How well do first-principles methods describe C6H20CuN10 (P-1)?

### Volume
| source | value | notes |
|---|---|---|
| r2SCAN+rVV10 | 8.03 Å³/atom | calculated |
| expt. | 8.60 Å³/atom | 296 K, diffraction |